formula & symmetry & system & method & remark & ionization energy [eV] & expt. \\
\hline
Janus SnSSe & P3m1 & sheet, 3 layers & r²SCAN+rVV10 & doubtful & 6.70 & - \\
MgZnCl4 & C2/m & sheet, 1 layer & LDA & - & 8.09 & - \\
galena (PbS) & - & (1 1 0) surface, 10.4 Å thick layer & r2SCAN & - & 4.29 & PbS (Fm-3m): ionisation energy = 5 eV (photoemission threshold) \\
CdCl2-type CoCl$_{2}$ & - & sheet, 3 ML & rev-vdW-DF2 & - & 6.37 & - \\
α-SnSe & No. 62 & sheet, thickness 1 layer & PBE & - & 4.56 & SnSe (orthorhombic (GeS-type, Pnma)): ionisation energy = 4.92 eV ((100) face, XPS secondary cut-off) \\
WS2 & P63/mmc & sheet, 2 layers & LDA & - & 5.51 & WS2 (R3m): ionisation energy = 5.74 eV (film, 1 layer) \\
BiSb3Se3Te3 & - & neutral Se-on-Te antisite (site 3 of 3) in a sheet, 20-atom cell & PBE & doubtful & 5.19 & - \\
Se1 Te2 Y2 & - & sheet & HSE03 & - & 6.12 & - \\
orthorhombic As2 Ga1 In1 & No. 31 & (1 0 0) surface, 4.1 Å thick layer & PBEsol & - & 5.41 & - \\
Cl1 N1 Zr1 & - & I$_{\mathrm{Cl}}$ in a sheet, substitution level 1/8 & PBEsol & doubtful & 6.38 & - \\
Bi1 Sb2 Sc1 Te6 & - & V$_{\mathrm{Te}}^{0}$ (site 2 of 6) in a sheet, simulation box of 20 atoms & LDA & doubtful & 5.15 & - \\
Bi2Sb2S3Te3 & - & sheet & PBEsol & - & 5.43 & - \\